Within r2SCANh, Ag8PbMg16ZnGa6S32 in P-42m is found to have a calculated band gap Eg of 1.64 eV.
Al3TaO7 in P-1 was studied in r2SCAN, where its calculated band gap Eg equals 3.93 eV.
NaInTe2 in I-42d was studied in HSE06, where its calculated band gap Eg equals 2.12 eV.
Within HSE06, GdSn2TaV8O28 in P2_1 is found to have a calculated band gap Eg of 4.08 eV.
ZrInAl2 in I4/mmm was studied in r2SCAN, where its calculated band gap Eg equals 0.00 eV.
Within DD-r2SCANH with spin-orbit coupling, Ca2AlSbO6 in P2_1/c is found to have a calculated band gap Eg of 6.65 eV.
BaCaSi in P4/nmm was studied in HSE06, where its calculated band gap Eg equals 0.46 eV.
WGaB in Cmcm was studied in r2SCAN, where its calculated band gap Eg equals 0.00 eV.
Within HSE06, BeGaSiBN4 in I-4 is found to have a calculated band gap Eg of 4.77 eV.
Within HSE06, Fe2(TeO3)3 in Pnma is found to have a calculated band gap Eg of 3.07 eV.
Within r2SCAN, AcVO4 in Pnma (no spin) is found to have a calculated band gap Eg of 4.17 eV.
V9S11 in C2/m was studied in HSE06, where its calculated band gap Eg equals 0.58 eV.
Na3TmSi2O7 in P6_3 was studied in HSE06 (remark: 4f levels left out), where its calculated band gap Eg equals 5.74 eV.
Within HSE06, SrB4O7 in P2_12_12 is found to have a calculated band gap Eg of 9.23 eV. Experiment gives SrB4O7 (orthorhombic Pmn21) an optical gap of 10.33 eV (optical absorption edge).
Within HSE06, Cu2O in Pn-3m is found to have a calculated band gap Eg of 1.96 eV. Experiment gives it a band gap of 2.0 eV (bulk).
Within HSE06, TlBa2ReO6 in C2/m is found to have a calculated band gap Eg of 2.84 eV.